Simulation summary

MgO [Fm-3m], (110) surface, 10.5 Å film by HSE03 => ionization potential 5.58 eV [experiment: MgO (Fm-3m): ionisation energy 6.7 eV (MIES)]
delta-MoN [P63mc], neutral N vacancy (site 2 of 2), 32-atom cell by DFT (PBE) => mean outward NN displacement Δr around the defect 0.025 angstrom, max. displacement of host atoms 0.092 angstrom
gallium phosphide [R-3m], neutral vacant P site, P-rich case, periodic cell with 28 atoms by DFT (PBE) (remark: doubtful: it includes the strain energy of another functional's geometry) => defect formation energy 1.98 eV
In2AlPSb2 [Imm2], (010) facet, 11.0 Å thick by DFT (PBE) => ionization potential 4.48 eV
Sr2TiTaO6 [P4/mmm], neutral O vacancy (next to 1 Ta and 1 Ti), 30-atom cell, from the pure elements by DFT (PBE) => defect formation energy 6.22 eV
rock-salt SrTe [Fm-3m], (001) surface, 13.4 Å film by DFT (r2SCAN) => surface energy 0.33 J m-2
Cd3Se2Te [P3m1], (11-20) facet, 4.5 Å thick by DFT (LDA) => CBM depth below vacuum 3.92 eV
WMoSe4 [C2/m] by PBE+D3(BJ) => average volume per atom 19.8 Å^3/atom
cubic boron arsenide, S at the As position, 1 of 16 replaced by PET-OMat-S+D3(BJ) (machine-learned potential) => substitutional energy 0.48 eV
CuPt-ordered Ga2AsSb [R3m], neutral Sb vacancy, 52-atom cell by DFT (PBE) => electronic density of states near the Fermi level (within about 0.4 eV) 0.111 states/eV per atom
SnGeBi4Te8 [C2/m], two-dimensional structure, thickness of 2 layers by rev-vdW-DF2 => CBM depth below vacuum 4.53 eV
TiN [I4/mmm] by PET-OMAD-S (machine-learned potential) => average volume per atom 9.3 Å^3/atom [experiment: TiN (Fm-3m): volume 9.49 Å³/atom (diffraction)]